When MgInAlO4 [Imma, orthorhombic] is calculated with a hybrid's calculation of manganese's light (HSE06 ΔSCF on r2SCAN+U's structure, scaled to measurement), the energy of Mn⁴⁺'s ²E line is 1.85 eV.